compound & space group & case & experiment & functional & result \\
\hline
rhombohedral Ga$_{2}$ZnGeO$_{6}$ & R3 & - & - & r²SCAN & calculated density 6.35 g/cm3; decomposition energy (negative if stable) 54 meV atom⁻¹; cohesive energy 4.67 eV/atom \\
monoclinic Zr$_{6}$C$_{3}$O$_{2}$ & C2/m & fluorine interstitial (F$_{\mathrm{i}}$) & - & r²SCAN & F binding energy (one added atom) 3.68 eV; relaxation volume of one F interstitial 4.4 Å3; change in total magnetization of the cell upon insertion of one F atom 0.00 Bohr magnetons \\
Ba2Cd & I4/mmm & - & - & r²SCAN+rVV10 & computed band-gap energy 0.0 eV \\
orthorhombic ZnNdCsSe$_{3}$ & Cmcm & - & - & r²SCAN & bulk modulus K 24 GPa \\
Sb1 Si1 Te3 & R3̄ & - & band gap 0.6 eV (powder, optical absorption edge) & G0W0@r²SCAN & computed G₀W₀ quasiparticle band gap 1.02 eV \\
rhombohedral LuLa$_{15}$Ba$_{8}$O$_{32}$ & R$\bar{3}$m & - & - & HSE06 & calculated density 5.68 g/cm3; decomposition energy (negative if stable) 4 meV atom⁻¹ \\
La4Ge7 & C2221 & (011) surface & - & r²SCAN & surface formation energy 0.8 J m-2 \\
cubic Al$_{12}$GaMg$_{16}$ & I$\bar{4}$3m & - & - & r²SCAN & mean energy for a set of vacant lattice sites 0.61 eV \\
tetragonal ordered Fe$_{3}$Sn$_{0.5}$Si$_{0.5}$ & P4/mmm & - & - & r²SCAN & calculated density 7.91 g/cm3; decomposition energy (negative if stable) 98 meV atom⁻¹; cohesive energy 4.51 eV/atom; N(E$_{F}$) 0.63 per eV per atom \\
NdNiSb & F-43m & (310) surface, no spin & - & r²SCAN & surface formation energy 1.2 J m-2 \\
trigonal TiYSbO$_{6}$ & P312 & - & - & HSE06 & computed band-gap energy 4.6 eV \\
Zr2AlC MAX phase & P63/mmc & - & - & r²SCANh & net magnetization 0.0 μB per atom \\
L12 ScPt3 & Pm-3m & - & formation enthalpy -380 kJ/mol & r²SCAN+rVV10 & formation enthalpy -1.1 eV/atom \\
orthorhombic Zr$_{16}$ZnPb$_{15}$O$_{48}$ & Imm2 & - & - & HSE06 & net magnetization 0.0 μB per atom \\
HgSb2O6 & P-31m & - & - & an optimally tuned hybrid (PBE-based, with a spin-orbit correction) & computed difference between the minimum direct gap and the fundamental gap with the optimally tuned hybrid functional 0.78 eV \\
tetragonal Zn$_{8}$Cd$_{7}$WSi$_{16}$P$_{32}$ & I$\bar{4}$ & - & - & r²SCAN & bulk modulus K 89 GPa \\